| Formula | Symmetry | System | experimental value | Method | Remark | Calculated bandgap [eV] |
|---|---|---|---|---|---|---|
| body-centered cubic Ta | - | (110) facet, 18.5 Å film | bulk Ta (Im-3m): band gap 0 eV (a metal, no gap) | optB88-vdW | - | 0.00 |
| diamond cubic Si | Fd-3m | (001) facet, 9.6 Å film, hydrogen-capped | bulk Si (diamond structure, Fd-3m): band gap 1.1 eV (0 K) | HSE06@PBE | - | 1.99 |
| chalcopyrite CuGaSe2 | - | (110) facet, 8.0 Å film | bulk CuGaSe2 (chalcopyrite, I-42d): band gap 1.67 eV | PBE+U | - | 1.53 |
| TiC2O6 | C222 | - | - | PBE | - | 2.73 |
| Sn2GeSiO8 | Pmmm | - | - | HSE06 | - | 2.99 |
| ZnGa2S4 | - | (101) thin film, about 9 Å thick (on the ordered crystal's own axes), with O for the outermost S | - | LDA | - | 2.23 |
| δ-TiH2 | Fm-3m | (111) surface, 12.8 Å film | bulk TiH2 (Fm-3m): band gap 0 eV (metallic, no gap) | PBE | - | 0.00 |
| WS2 | P6_3/mmc | ultrathin sheet, 4 layers | WS2 (P63/mmc): band gap 2.63 eV (monolayer, 300 K, localized electric force microscopy) | HSE06@PBE | - | 1.53 |
| rutile RuO2 | - | (001) facet, 7.7 Å film | bulk RuO2 (P42/mnm): band gap 0 eV (a metal, no gap) | PBE | - | 0.00 |
| K4ZnP2 | R-3m | - | - | HSE06@PBE | - | 1.57 |
| HfGeTi2O8 | I-4m2 | - | - | PBE0 | - | 4.01 |
| Ga2AlAs3 | P3m1 | (11-20) surface, 10.1 Å film | - | PBE+D3(BJ) | - | 0.74 |
| ScGa2Al3N6 | P1 | - | - | HSE03 | - | 4.12 |
| InTe | P-6m2 | - | InTe (I4/mcm): band gap 0.22 eV (polycrystal, optical absorption) | PBEsol | doubtful: the gap is so narrow that the bands may be crossed or inverted | 0.11 |
| CuCrS2 | R3m | - | CuCrS2 (R3m): band gap 0.83 eV (nanostructure, UV-vis-NIR absorption) | PBEsol | doubtful: the gap is so narrow that the bands may be crossed or inverted | 0.12 |
| cubic SrF2 | Fm-3m | (111) facet, 6.6 Å film | - | PW91 | - | 6.71 |